Simulation summary

Within QSGW, LiVO3 (lithium metavanadate) (R3c) is found to have a least direct gap by QSGW of 5.14 eV. Experiment gives LiVO3 (C2/c) a band gap of 3.1 eV (powder, 295 K, diffuse reflectance).